Simulation summary

HSE06 predicts that orthorhombic Zn₂VN₃ (Cmc2₁) has a theoretical least direct gap of 2.53 eV. In the lab, Zn2VN3 (alloy, P63mc) shows a band gap of 2.15 eV (film, optical transmittance edge).

r²SCAN predicts that hexagonal La₅Nd₂O₁₀ (P6₃/mmc) has a density of 6.80 g/cm³.

r²SCAN gives orthorhombic Sm₂RuSi (Amm2) a volume of 23.0 Å³ per atom.

r²SCAN predicts that orthorhombic YZrFe₆B₄ (Pmmm) has an elongation of the equilibrium shape of 1.28, a flatness of the equilibrium shape of 1.07, a share of the equilibrium shape on its main form of face of 31 %, a mean surface energy of the equilibrium shape of 2.13 J/m², a formation energy of a 5 nm particle of -0.068 eV per atom and a sphericity of the equilibrium shape of 0.93.

derived from a search for surface states (r2SCAN) predicts that triclinic ordered Mg₂.₇₅Zn₀.₂₅PN (P1) (remark: may differ on a face or cut of like energy) has a share of the crystal's semilocal gap that the face keeps of 86 %.

r2SCAN0 gives monoclinic Sr₈Ca₇AgO₁₆ (C2/m) a density of 4.54 g/cm³ and an energy above competing phases of 72 meV/atom.

r2SCAN+rVV10 predicts that orthorhombic CdSe₂O₅ (Pbcn) has a density of 4.75 g/cm³, an energy above competing phases of 2 meV/atom and a cohesive energy of 3.63 eV/atom.

r²SCAN predicts that the (1 0 0) surface plane of orthorhombic perovskite SrZrO₃ (Pnma) has a surface energy of 1.31 J/m².